Calculated properties

## Al4Ni3 [#12], +1.2% biaxial strain in the (100) plane
PET-OMAD-S (machine-learned potential) results
E(ε) − E(0): 1.559 meV per atom
average in-plane normal stress (+ tensile, − compressive): 1.712 GPa

## O8Ti3Zr [#21], +3% biaxial strain in the (010) plane
rigid-ion Morse (force field) results
volume: 12.4 Å^3/atom

## anatase HfO2 [#141]
GGA-PBE results
remark: doubtful: it includes the strain energy of another functional's geometry
total-energy difference E − E_Pca21: -35.36 meV per atom

## Sr2NCl [R-3m]
GGA-PBEsol results
length of lattice vector a: 3.853 Å
c: 20.95 Å
crystal density: 4.155 g/cm3
mean nearest-neighbour distance: 2.721 Å
smallest first-neighbour distance of chlorine: 3.096 Å
maximum first-shell bond length around chlorine: 3.096 Å
experiment: a = 3.889, c = 20.898 Å (diffraction)

## AgAuPd6Sn4 [#164], at 1.5 GPa
GGA-PBE results
ΔV/V_0: -1.207 %

## GaIn2P3 [#119], on the lattice of In2GaAs3
PET-OMAD-S (machine-learned potential) results
remark: without LO-TO splitting
highest phonon wavenumber at q = 0 (without LO–TO splitting): 294 1/cm

## HfVSiGeTe8, sheet
GGA-PBEsol results
remark: doubtful
E_vac − E_CBM: 4.07 eV

## FeLaNi4 [#187], +2.4% biaxial strain in the (11-20) plane
r²SCAN results
density of electronic states g(E) within roughly 0.2 eV on either side of the Fermi level: 0.741 states/eV per atom
spin polarisation near the Fermi level: -54.71 %
maximum local spin moment: 2.939 μB
experiment: unstrained FeLaNi4 (alloy, P6/mmm): ordered moment 2.11 μB (for Fe, 20 K, neutron powder diffraction)

## AsSbSiZn [#160], +0.5% biaxial strain in the (0001) plane
GGA-PBE results
volume: 25.8 Å^3/atom

## Li2ScTa [#25], +0.75% uniaxial strain along [100]
r²SCAN results
Fermi velocity averaged over the Fermi surface: 3.568 10⁵ m/s

## SrScCuS3 [Cmcm], on the lattice of SrLuCuS3
HSEsol results
calculated lowest direct bandgap: 2.131 eV

## AuMn [#221]
LDA results
density of electronic states g(E) within roughly 0.4 eV on either side of the Fermi level: 0.677 states/eV per atom
maximum local spin moment: 3.479 μB
experiment: AuMn (phase not stated): ordered moment 4.6 μB (for Mn, neutron diffraction)

## MoS6V2 [#136], at 10 GPa
r²SCAN results
length of lattice vector a: 5.608 Å
c: 9.456 Å
crystal density: 4.358 g/cm3
mean nearest-neighbour distance: 2.237 Å
smallest first-neighbour distance of molybdenum: 2.329 Å
maximum first-shell bond length around molybdenum: 2.423 Å

## BaS2 [#15], +6.75% shear strain between [100] and [010]
AM05 results
remark: doubtful
hole effective mass m_h* harmonically averaged over directions: 1.388 mₑ

## Mo2N3W [#36]
GGA-PBEsol results
formation energy from the elements: -0.53 eV per atom

## C4Si3Sn [#156], +0.75% biaxial strain in the (0001) plane
GW (G₀W₀@PBEsol) results
calculated band gap: 1.83 eV